[MEAM (force field)] bcc palladium: cell volume per atom = 14.1 Å^3/atom; vs measured: Pd (Fm-3m): volume 14.71 Å³/atom (diffraction)
[DFT-PBEsol] K3TeO3F3 (R3): static dielectric constant = 6.8
[DFT-PBEsol] tetragonal LaNdBiO2 (No. 123): mean density of states in a window of roughly ±0.2 eV centred on EF = 1.547 states/eV per atom, spin polarization near the Fermi level = 90.35 %, highest spin moment of any atom = 2.900 μ_B
[MACE-MPA-0 (machine-learned potential)] orthorhombic Zr2MnCu (No. 71), +3% biaxial strain parallel to (001), zero out-of-plane strain: strain energy = 19.48 meV per atom, average in-plane stress (tensile positive) = 5.585 GPa
[hybrid DFT (HSE06)] chalcopyrite AgGaS2 (I-42d) (remark: doubtful: two programs disagree under PBEsol): calculated lowest direct bandgap = 2.272 eV; vs measured: band gap 2.73 eV
[optPBE-vdW] monoclinic Ag8SbP2 (No. 12): calculated bandgap energy = 0.00 eV
[BEEF-vdW] NiOBr (Pmmn): calculated bandgap energy = 0.00 eV
[DFT (r2SCAN)] trigonal W2Ru7Co (No. 156), [1-100], [0001] shear strain component = +2.25%: mean density of states in a window of roughly ±0.2 eV centred on EF = 0.855 states/eV per atom, spin polarization near the Fermi level = -3.26 %, highest spin moment of any atom = 1.536 μ_B